1. Co3In7 [Im-3m, #229], neutral antisite cobalt on the indium sublattice (7-fold site), 40-site supercell: DFT (PBEsol) electronic density of states near the Fermi level (within about 0.4 eV) 0.906 states/eV per atom, spin polarization near the Fermi level -32.06 %, total magnetization of the cell 8.42 μB, largest atomic spin magnetic moment 1.785 μB
2. O2Si [P1, #1], cadmium atom occupying a silicon lattice site (site 2 of 4), 1 in every 8 substituted: DFT (PBEsol) substitution energy 10.2 eV
3. Ga8SSe4Te3 [P1, #1], phosphorus atom occupying a selenium lattice site (site 3 of 4), 1 in every 8 substituted: rVV10 (remark: doubtful: the moment doesn't fit the electron count, so bands are partly filled on this k-mesh) total magnetization of the cell 0.545 μB, largest atomic spin magnetic moment 0.046 μB
4. Ag2V3S6Se [P-62m], (10-10) surface, 4.7 Å film: DFT (r2SCAN) E_vac − EF 5.2 eV
5. Bi5S4SbTe5 [P1, #1], neutral antisite bismuth on the tellurium sublattice (next to 2 Bi and 1 Sb), 30-atom simulation cell, with respect to the elemental phases: HSE06+D3(BJ) (remark: doubtful: it includes the strain energy of another functional's geometry) defect formation enthalpy ΔHf 0.7 eV
6. Cu2Te [C2/m, #12], neutral antisite tellurium on the copper sublattice (11-fold site), 24-site supercell: r²SCAN+D3(BJ) mean outward displacement of first-shell atoms from the defect site 0.195 angstrom, maximum host-atom displacement 0.972 angstrom
7. Ga-III: PBEsol+D3 computed band gap Eg 0.0 eV [experimental value: Ga (Cmce): band gap = 0 eV (a metal, no gap)]
8. FeLuO3 orthoferrite (1 0 0) surface, slab thickness = 11.0 Å: SevenNet-0 (machine-learned potential) specific surface energy 1.1 J m⁻²
9. Ga3In5SSe7 [P1, #1], neutral interstitial selenium, 32-site supercell: B1WC computed max. energy gap near EF 1.318 eV, computed energy of the lowest unoccupied state relative to the highest occupied state 1.318 eV
10. Mg2PbSe2Sn2Te3 [Immm, #71]: DFT (PBEsol) conduction-band effective mass 0.26 mₑ
11. CsCo2Se2 [I4/mmm], Zn substituting for Co, 25% Zn: PBEsol+SOC (remark: doubtful: the result may owe much to the strain of another method's geometry) total magnetization of the cell 6.951 μB, largest atomic spin magnetic moment 1.979 μB, largest magnitude of the atomic orbital moment μL 0.189 μB
12. BiIn [P4/nmm, #129], arsenic atom occupying an indium lattice site, 1 in every 16 substituted: hybrid DFT (HSE06) electronic density of states near the Fermi level (within about 0.4 eV) 0.299 states/eV per atom
13. ordered Ga0.8Al0.2Sb [I-4, #82]: PET-OMAD-S (machine-learned potential) atomic volume 29 Å3/atom
14. Cu2InAlS4 [I-42m]: DFT (r2SCAN) computed max. energy gap near EF 0.915 eV, computed energy of the lowest unoccupied state relative to the highest occupied state 0.915 eV
15. As2Cu2LaSr (11-20) surface [P-3m1, #164], slab thickness = 8.3 Å: SG4 computed band gap Eg 0.0 eV
16. ordered AlP0.875As0.125 [Amm2, #38], lead atom occupying an aluminum lattice site (site 6 of 6), 1 in every 16 substituted: hybrid DFT (HSE06) (remark: doubtful: it includes the strain energy of another functional's geometry) substitution energy 2.8 eV